1. NaAlSi6O(CN2)4N6 [P2_1]: PBE0 calculated least direct gap 6.55 eV, density 2.20 g/cm³, energy above competing phases 67 meV/atom
2. Ca2CoVO6 (calcium cobalt vanadium oxide) [P2_1/c]: r²SCAN+U with the gap of HSE06, with independent particles film's extinction coefficient k at 365 nm 1.07, film's refractive index n at 365 nm 3.71
3. Na2SnGeI3Br3 [R3]: r²SCAN+rVV10 volume 35.4 Å³ per atom
4. ScGeO(001) [P4/nmm]: r2SCAN surface energy 1.06 J/m²
5. HfN (hafnium nitride) [P6_3/mmc]: r2SCAN energy of formation -1.89 eV per atom [observed: HfN (Fm-3m): formation enthalpy -374 kJ/mol (298 K)]
6. Pt6AsS11 [P2/m]: r2SCAN Debye mean of the sound speeds 1.92 km/s, highest sound speed in any direction 4.96 km/s, lowest sound speed in any direction 1.04 km/s, acoustic impedance of a polycrystal 25.3 MRayl, least lattice thermal conductivity at 300 K by Cahill's model 0.53 W/(m K)
7. Ba2CaZn2As2F4(105) [I4/mmm]: r2SCAN surface energy 0.46 J/m²
8. MoRuGe (molybdenum ruthenium germanide) [F-43m], (311) face: r2SCAN surface energy 2.24 J/m²
9. NaNiO2 (sodium nickel oxide) [Pmmn]: r²SCAN+U shear modulus 78 GPa, Young's modulus 192 GPa
10. MnFeNi2B4 (manganese iron nickel boride) [Imm2], (001) face: r2SCAN surface energy 2.06 J/m²
11. intermetallic Ba3Ag2 [R-3]: r2SCAN least plasma energy over polarisations 1.72 eV, ratio of the second-greatest to the greatest of the three principal plasma energies 0.99, share of sunlight that a flat surface absorbs 41 %, plasmonic quality −ε1/ε2 at 1064 nm 0.38, reflectance at 1064 nm 65 %, contrast of the reflectance between polarisations at 1064 nm 6 points
12. intermetallic MoNi [Pmma]: PBEsol density 10.12 g/cm³, energy above competing phases 37 meV/atom, states at Fermi level 0.86 per eV per atom
13. CuP2 (copper phosphide) [P2_1/c]: r2SCAN shear modulus 59 GPa, Young's modulus 148 GPa
14. LaGdCuTiO6 [P1]: r²SCAN+U density 6.93 g/cm³, energy above competing phases 33 meV/atom
15. NaY2S3 [P63/mmc]: r2SCAN shear modulus 31 GPa, Young's modulus 79 GPa
16. intermetallic LiYSnBi [P4/nmm]: r2SCAN shear modulus 24 GPa, Young's modulus 60 GPa
17. spinel Mg2GeO4, wavelength: 589: HSE06 refractive index at 589 nm on HSE06's bands 1.74, birefringence at 589 nm on HSE06's bands 0.000
18. ScAlCO [R-3m]: TASK calculated excess of the least direct gap over the band gap in TASK 0.79 eV
19. intermetallic Mg3Bi2 [P4_2/nmc]: r2SCAN density 5.20 g/cm³, energy above competing phases -96 meV/atom, cohesive energy 2.27 eV/atom [observed: Mg3Bi2 (hexagonal, P-3m1): density 5.94 g/cm³]
20. Ba3Th3Cu6Sb8 (barium thorium copper antimonide) [R3]: HSE06 calculated least direct gap 0.72 eV
21. Li3Be3As2P [Cmme]: r2SCAN lattice thermal conductivity along a at 300 K by the Boltzmann equation in r2SCAN 5.92 W/(m K), lattice thermal conductivity along b at 300 K by the Boltzmann equation in r2SCAN 4.62 W/(m K), lattice thermal conductivity along c at 300 K by the Boltzmann equation in r2SCAN 3.00 W/(m K), free path beyond which half of the heat is carried at 300 K by the Boltzmann equation in r2SCAN 21.9 nm, mean lattice thermal conductivity with one isotope of each element at 300 K by the Boltzmann equation in r2SCAN 4.53 W/(m K), share of the heat-carrying phonons' scattering that is by four-phonon collisions at 300 K by the Boltzmann equation in r2SCAN 8.1 %
22. Fe2NiH (iron nickel hydride) [I4mm]: phonons alone in PBEsol, with the spins held in order, at 300 K phonon-limited resistivity at 300 K 5.94 μΩ cm, phonon-limited mean free path of electrons at 300 K 30.4 nm
23. Sc2Rh6B (scandium rhodium boride) [Fm-3m]: anisotropic Eliashberg theory in r²SCAN superconducting temperature by anisotropic Eliashberg theory in r2SCAN, with any correction for spin-orbit coupling 0.0 K
24. Th4As5S3 [P4mm]: r²SCAN+rVV10, for the best-conducting or the mean polarisation (remark: above a zero of ε1 at 1.95 eV that is too damped to count) energy of the lowest plasmon for the best-conducting or the mean polarisation 17.39 eV